MnCo (space group Pm-3m), -3% biaxial strain in the (111) plane by SCAN → total magnetic moment per atom 2.06 μB/atom
L12 Pt3Zn (space group Pm-3m), +3% uniaxial strain along [001], other dimensions held by DFT (PBEsol) → mean distance to the closest neighbouring atom 2.740 Å, minimum distance from Pt to its nearest neighbors 2.740 Å, maximum distance from Pt to its first-shell neighbors 2.781 Å
VCl2 (space group C2/m) by PBE+rVV10L → largest atomic spin magnetic moment 2.458 μ_B
MgGeP2 (space group Pna21) by vdW-DF-cx → harmonic mean of the directional hole effective masses 0.324 m₀
Mn3Ga (space group Pm-3n) by WC (remark: not the ground state) → spin polarisation near the Fermi level 34.07 %, largest atomic spin magnetic moment 0.432 μ_B [experiment: Mn3Ga (I4/mmm): ordered moment 3 μB (powder, for Mn, neutron diffraction)]
Ag5In4Sn (space group Cm) by DFT (PBEsol) → mean density of states in a window of roughly ±0.2 eV centred on E_F 0.332 states/eV per atom
Pb2CGe (space group R3m) by DFT (PBE) → mean atomic volume 25.9 Å3/atom
BC2N (space group P222_1), -2.4% biaxial strain in the (010) plane, other dimensions held by DFT (PBEsol) → mean distance to the closest neighbouring atom 1.522 Å, minimum distance from N to its nearest neighbors 1.521 Å, maximum distance from N to its first-shell neighbors 1.559 Å